Al24SnGe4TcO48 [P2] by r²SCAN (remark: the magnetic order is undecided) → magnetic moment 0.04 μB/atom
BiSbO3(SeO4) [P-3] by r2SCAN+rVV10 → magnetic moment 0.00 μB/atom
CaScIr [P4/nmm] by r²SCAN → formation energy -0.69 eV/atom
MoAs2S [P-1] by r²SCAN → bulk modulus 62 GPa
Au2Zr6N5(0001) slab [R-3m], slab: large by RPBE → adsorption energy of F by RPBE 0.22 eV
NaLiMgSnSe4 [I-4] by r2SCAN+rVV10 → volume 26.9 Å³/atom
NbKrF7 [P21/c] by r²SCAN → electronic permittivity by r2SCAN 2.34
Zn2Be3Si5N10(20-1) slab [Pc] by r²SCAN → surface energy 2.33 J/m2
FePd3 [P-3m1] by r²SCAN → magnetic moment 1.05 μB/atom [measured: FePd3 (Pm-3m): saturation moment per atom 1.1 μB (magnetic induction)]
Sc8ThGe2S8 [Cmcm] by r²SCAN → bulk modulus 94 GPa
FePd8 [Immm] by r²SCAN → bulk modulus 185 GPa
Fe2Cr2O9 [C2/c] by r2SCAN+U+rVV10 → largest atomic moment 3.65 μB, magnetisation 0.00 T, lead of parallel spins over the best other order -166 meV per magnetic atom
InMo3Te3 [P63/m] by r2SCAN+rVV10 → bulk modulus 43 GPa
InGa3Sb17 [P3m1] by r2SCAN+rVV10 → density 6.35 g/cm³, energy above competing phases 60 meV/atom, cohesive energy 2.84 eV/atom, states at Fermi level 0.34 per eV per atom
Sm2O3 (samarium sesquioxide) [C2/m] by HSE (remark: 4f levels left out) → computed band gap 5.26 eV [measured: Sm2O3 (B-form, C2/m): optical gap 5.04 eV (film, 298 K, UV absorption edge)]
Cs3NaPt2Te6 [C2/m] by r2SCAN+rVV10 → shear modulus 14 GPa, Young's modulus 36 GPa
YPd2Ga [P63/mmc], (11-20) surface by RPBE → adsorption energy of O by RPBE -0.76 eV
LaAlTeO6 [P-31c] by r2SCAN+U ΔSCF, scaled to measurement → estimated energy of Ce³⁺'s lowest 4f-5d absorption 3.62 eV
Mg10Sb2Te7 [I-4m2] by HSE → computed band gap 2.13 eV
Cu3P (tricopper phosphide) [Pm-3m] by HSE → computed least direct gap 1.44 eV, density 4.30 g/cm³, energy above competing phases 198 meV/atom [measured: Cu3P (Cu3As type): density 7.15 g/cm³ (298 K)]
TaNbBC(111) slab [Cmcm] by r²SCAN (remark: on (111), with the saddle 0.63 eV below the gas) → barrier to splitting gaseous H2O in r2SCAN 0.00 eV
ZrTa2C2(0001) slab [R-3m], sites: 2 by RPA, on RPBE's structures → adsorption energy of CO in the RPA -2.17 eV
Cu13Ta2Nb10O36 [C2/m] by r²SCAN → density 5.35 g/cm³, cohesive energy 5.93 eV/atom, states at Fermi level 0.181 per eV per atom
Cs2CoO2 [I4/mmm] by HSE → computed least direct gap 3.33 eV